formula, space group, case, measured, method, remark, result
CuZnTe2, Pmc21, -, -, SevenNet-l3i5 (machine-learned potential), -, bulk elastic modulus 45 GPa
full-Heusler Co2FeIn, -, -, -, GGA-PBEsol, -, ⟨vF⟩ 5.556 10⁵ m/s; maximum local spin moment 2.776 μ_B
Na3ScI6, Fm-3m, at 4.5 GPa, -, GGA-PBE, -, lattice parameter along the a axis 11.18 Å; density 4.163 g/cm^3; average nearest-neighbour interatomic distance 3.007 Å; minimum first-shell coordination distance d_min of Na 2.827 Å; first-shell Na bond distance (max.) 3.952 Å; ΔV/V0 -17.85 %
MgCdTe2, R3m, -, -, r2SCANh, -, theoretical E_gap 2.42 eV
La3YO6, R-3, "(0001) biaxial strain, ε = -3%", -, GGA-PBE, -, me* 0.62 m_e
MoSnS4, Cmmm, -, -, LAK, -, DOS within ~0.2 eV of EF 0.431 states/eV per atom
ordered W0.5Mo0.5O3, P4mm, "(001) biaxial strain, ε = -1.6%", -, GGA-PBEsol, doubtful, softest optical mode frequency at q = 0 (negative if unstable) -430.0 cm⁻¹
α-PbO2-type ZnF2, -, -, ZnF2 (P42/mnm): volume 11.56 Å³/atom (diffraction), revPBE+D3, -, volume 11.6 Å³ per atom
ordered ZnSe0.5Te0.5, P3m1, -, "ZnSe0.5Te0.5 (alloy, F-43m): band gap 2.12 eV", PBE0, -, theoretical E_gap 1.81 eV
AgBiOTe, P4/nmm, shear strain of +3.38% between the [100] and [001] directions, -, GGA-PBEsol, doubtful: the gap is so narrow that the bands may be crossed or inverted, theoretical minimum vertical band gap 0.449 eV
ordered LiCl0.5I0.5, Amm2, -, -, LDA, -, me* 0.40 m_e
PbBi2TiO6, R3, -, -, MACE-MPA-0+D3(BJ) (machine-learned potential), without LO-TO splitting, highest-frequency Γ mode without LO–TO splitting 574 cm⁻¹
CsB2VO6, Pmn21, -, -, r²SCAN, -, net magnetization 0.00 μB/atom
Sr2Cu2SiGe, Pmm2, -, -, GGA-PBEsol, -, first-shell Sr bond distance (max.) 3.352 Å
BaSnS2, P2_1/c, +2% [010] uniaxial strain, unstrained BaSnS2 (P21/c): volume 28.57 Å³/atom (diffraction), r2SCAN+rVV10, -, volume 29.2 Å³ per atom
MgIn, Pm-3m, -, -, LDA, -, DOS within ~0.2 eV of EF 0.411 states/eV per atom; ⟨vF⟩ 14.63 10⁵ m/s